r2SCAN+rVV10 run on TaGaBr6 [C2/m, no. 12] finished: energy above the hull (EAH) = 73 meV per atom, cohesive energy = 3.43 eV/atom, theoretical density = 4.87 g cm⁻³, heat of formation with spin-orbit effects included = -0.898 eV/atom
HSE06 run on BaLa2PdO5 [P4/mbm], (100) surface, ending in La over 2 O, from the bulk band edges finished: ionization potential = 2.58 eV
r2SCAN run on IrTiP [Pnma, no. 62], (210) slab, outermost layer P, subsurface Ti finished: work function = 4.40 eV
r2SCAN run on W3Ti [Immm, no. 71], (011) slab, outermost layer Ti, subsurface W finished: work function = 3.35 eV
r2SCAN run on MoW2Ta [Immm, no. 71], (101) slab, outermost layer a half layer of Mo, subsurface W finished: surface energy σ = 3.76 J/m2
DD-RSH-CAM run on calcium orthostannate [Pbam, no. 55], vacant O site (VO), site 4g at 0.23 0.05 0 (remark: further charges may be stable) finished: (1+/2+) double donor level above the valence band = 3.92 eV, (1+/2+) double donor level below the conduction band = 2.04 eV, (0/1+) donor level above the valence band = 4.22 eV, (0/1+) donor level below the conduction band = 1.74 eV
r2SCAN+rVV10 with HSE06 band edges run on Ca2SrP2 [P-3m1, no. 164], Mn substitutional on Ca (MnCa) finished: FWHM at 300 K of the luminescence from electron capture by a centre of charge +1 = 0.31 eV
HSE06 on a learned potential's paths run on layered perovskite strontium pyroniobate [Cmc21, no. 36], Sr vacancy hopping, ion charge: 2, path: the easiest finished: migration energy = 2.83 eV
r2SCAN run on gadolinium titanate [Cmc21, no. 36], (010) slab, outermost layer O, subsurface Gd finished: calculated surface band gap = 3.47 eV
r2SCAN run on pyrochlore scandium disilicate, (110) slab, outermost layer a half layer of ScSi, subsurface 2 O, from the bulk band edges finished: ionization potential = 6.79 eV
r2SCAN with HSE06 band edges run on Ta2O9Te2 [P21/c, no. 14], vanadium substitutional on Ta, site 4e at 0.37 0.0 0.6 (remark: further charges may be stable) finished: PL band width W(300 K) for hole capture by the -1 state = 0.65 eV
r2SCAN with HSE06 band edges run on ZnBeGe2As4 [I-42m, no. 121], Li substitutional on Zn (LiZn), in the growth that favours it most finished: formation energy ΔE_f with the Fermi level at the center of the bandgap = 0.75 eV
r2SCAN with HSE06 band edges run on cubic dysprosia, Pm substitutional on Dy (PmDy), site 24d at 0.28 0 0.25, in the growth that favours it most finished: defect formation energy at the valence band maximum (q = 0) = 0.01 eV, defect formation energy at the valence band maximum (q = -1) = 5.33 eV, defect formation energy at the valence band maximum (q = -2) = 11.11 eV
HSE06 run on monoclinic hafnia [P21/c, no. 14], Sr-Si pair (SrHf–SiHf) (remark: the host may rearrange around Si_Hf–Sr_Hf(0); the host may rearrange around Sr_Hf(0)) finished: E_b (energy released on pairing) for neutral pair from neutral constituents = 1.82 eV
r2SCAN run on Ca2Co12P7 [P-6] finished: V/N = 11.8 A^3/atom [measured: volume 12.17 Å³/atom (diffraction)]
r2SCAN run on WTa [C2/m, no. 12], (100) slab, outermost layer WTa, subsurface WTa finished: out-of-plane displacement of outer tungsten atoms (positive away from the slab centre) = -0.19 Å, out-of-plane displacement of outer tantalum atoms (positive away from the slab centre) = -0.04 Å
r2SCAN run on AlPtSc [Pnma, no. 62], (001) slab, outermost layer Sc, subsurface Pt finished: out-of-plane displacement of outer scandium atoms (positive away from the slab centre) = -0.19 Å
r2SCAN+rVV10 with HSE06 band edges run on Ga3CuAs2Te2 [P-4m2, no. 115], Te-on-As antisite defect (TeAs), in the growth that favours it most finished: defect formation energy at the valence band maximum (q = +1) = 0.20 eV, defect formation energy at the valence band maximum (q = 0) = 1.12 eV, defect formation energy at the valence band maximum (q = -1) = 2.56 eV
r2SCAN+U+rVV10 run on Cr2XeF10 [P-1, no. 2], (001) slab, outermost layer F, subsurface CrF, F, F, Xe and F finished: energy of occupied surface states above the valence band maximum = 0.17 eV, average surface stress (f_xx + f_yy)/2 (positive in tension) = 0.3 N/m
r2SCAN+U run on MnZnMgF6 [P-31c, no. 163], (10-10) slab, outermost layer a half layer of Mn2F4, subsurface MgZnF4 finished: sphere-integrated magnetisation of the outermost manganese atoms = 4.06 Bohr magnetons
r2SCAN+rVV10 run on LaSbS [P4/nmm, no. 129], (101) slab, outermost layer S, subsurface Sb finished: out-of-plane displacement of outer sulfur atoms (positive away from the slab centre) = -0.24 Å
r2SCAN run on rutile TiO2 [P42/mnm], Nb on Ti's site next to a vacancy of O (remark: sensitive to the host's soft mode; Nb_Ti–v_O(+3) may not be converged) finished: E_b (energy released on pairing) for Nb_Ti^{•} + Va_O^{••} -> (Nb_Ti–Va_O)^{•••} = -0.29 eV
HSE06 run on wurtzite gallium(III) nitride, F-Al pair (FN–AlGa) finished: net magnetic moment of the defect with charge +2 = 0 Bohr magnetons, net magnetic moment of the defect with charge 0 = 0 Bohr magnetons
r2SCAN+rVV10 run on Pb0.938V0.062O [P4/nmm, no. 129], random alloy finished: mean magnitude of m_s(V) inside atomic spheres = 1.73 Bohr magnetons